Simulation summary

ordered RbZn0.5Cd0.5As in P-4m2 | r2SCAN | volume per atom: 28.0 Å3/atom
CrCo2Ge Heusler alloy, (110) in-plane biaxial strain of -3% | PBEsol | volume per atom: 10.9 Å3/atom
NiZnAs in F-43m | PBEsol | volume per atom: 14.6 Å3/atom
ZrNbSi2As2 in P4mm | PET-OMAD-S (machine-learned potential) | volume per atom: 16.7 Å3/atom
Ta3Al2S6 in R32 | PET-MAD-S 1.6 (machine-learned potential) | volume per atom: 17.6 Å3/atom
CoAuAgIn in F-43m | MACE-MPA-0 (machine-learned potential) (remark: not the ground state) | volume per atom: 17.0 Å3/atom
CO2 in P42/mnm, under 3 GPa pressure | HSE06+D3 | volume per atom: 12.3 Å3/atom; vs expt.: CO2 (Pa-3) at ambient pressure: volume = 14.82 Å³/atom (150 K, diffraction)
ScTi3Bi2P2 in P3m1, P3m1 ordering, 24% unlike pairs | r²SCAN+SOC | volume per atom: 19.6 Å3/atom
C5H13O3P in P21/c, under 1 GPa pressure | HSE06+D3 | volume per atom: 8.3 Å3/atom; vs expt.: C5H13O3P (P21/c) at ambient pressure: volume = 8.98 Å³/atom (100 K, diffraction)
Na2Hg2CaBi2 in R-3m, +1% biaxial strain in the (0001) plane | PBEsol | volume per atom: 29.7 Å3/atom
Pt4Ni3Sn in I4/mmm, ferromagnetic order | PBEsol | volume per atom: 13.9 Å3/atom
1T-PtSe2 in P-3m1, under uniaxial strain of -0.5% in the [11-20] direction | LDA | volume per atom: 19.7 Å3/atom; vs expt.: unstrained PtSe2 (P-3m1): volume = 20.18 Å³/atom (diffraction)
epsilon-Co in P4132 | PET-OMat-S (machine-learned potential) | volume per atom: 11.1 Å3/atom; vs expt.: Co (Fm-3m): volume = 11.13 Å³/atom (diffraction)
LaPd3B in Pm-3m | HISS | volume per atom: 16.9 Å3/atom; vs expt.: volume = 15.13 Å³/atom (diffraction)
KB2AsO6 in R-3 | HSE06 | volume per atom: 11.6 Å3/atom
LiAg2VS3Se in Cm | PBEsol | volume per atom: 25.8 Å3/atom
ordered Bi2Se1.5Te1.5 in R3m, under uniaxial strain of +0.8% in the [11-20] direction | HSE06+D3 | volume per atom: 31.7 Å3/atom
Mg3Ga3Si2SbO14 in P321 | HSE06 | volume per atom: 11.1 Å3/atom
CH4N2O in Pnma | rVV10 | volume per atom: 8.1 Å3/atom
La4Ir3Zn in Pmm2, under uniaxial strain of +4.5% in the [100] direction | PET-MAD-S 1.6 (machine-learned potential) | volume per atom: 24.5 Å3/atom
hexagonal WSi2, under uniaxial strain of +2% in the [0001] direction | r2SCAN | volume per atom: 13.5 Å3/atom; vs expt.: unstrained WSi2 (I4/mmm): volume = 13.48 Å³/atom (diffraction)
K2ZrF6 in P-62m | r2SCAN | volume per atom: 13.8 Å3/atom; vs expt.: K2ZrF6 (Cmcm): volume = 14.46 Å³/atom (diffraction)
In3Au2Co2Sb3 in P3m1 | optPBE-vdW | volume per atom: 22.1 Å3/atom
ordered Cd0.4Mg0.6S0.6Se0.4 in Imm2 | PBEsol | volume per atom: 24.7 Å3/atom